Computed values

compound	symmetry	case	method	remark	result	experiment
Pb6SeS5	#12	-	GGA-PBE	-	calculated band gap 0.48 eV	-
MoSnS2Se2	#6	2D form, layer number N = 1	GGA-PBE	-	work function 5.78 eV	-
In2MgN2	#166	-	SevenNet-l3i5 (machine-learned potential)	-	energy of formation -0.18 eV per atom	-
MoPt2-type Ni2V	-	-	GGA-PBEsol	-	volume 11.0 Å³ per atom	volume 11.57 Å³/atom (diffraction)
ordered Si0.5Ge0.5	#51	(001) surface, 11.2 Å slab, dangling bonds saturated with H	vdW-DF2	doubtful: it includes the strain energy of another functional's geometry	surface energy relative to the bulk and H2 molecules 0.581 J/m²	-
ZnSiN2	#160	(11-20) surface, 4.6 Å slab	PET-MAD-S 1.6 (machine-learned potential)	-	surface energy 1.52 J/m²	-
ordered Ge0.4Si0.6	#8	substitutional Al impurity at the Si site (Al_Si) (site 4 of 6), on 1 of 18 sublattice sites	PBE+rVV10L	doubtful: it includes the strain energy of another functional's geometry	substitution energy 0.58 eV	-
Cd4S2TeSe	I-42m	P substituting for Te, 1 in 4	GGA-PBEsol	-	lattice constant a 5.983 Å; lattice constant c 12.17 Å; mean distance from the doped site to its 4 nearest neighbours 2.495 Å; change in volume per atom -2.102 %	-
TiHf2N3	#71	(010) surface, 6.7 Å slab	GGA-PBE	-	work function 2.40 eV	-
Al3PAs2	#156	(11-20) surface, 4.0 Å slab	r²SCAN	-	surface energy 0.72 J/m²	-
BiNa2SbO4	#5	(100) surface, 5.9 Å slab	PBE+D3	doubtful: it includes the strain energy of another functional's geometry	surface energy 0.64 J/m²	-
Nb2VSnO8	Imm2	-	DFT-LDA	doubtful: the cell and its end members may not have kept one structure	energy of mixing from VSn3O8 and Nb3VO8 in the Immm structure 16.76 meV/atom	-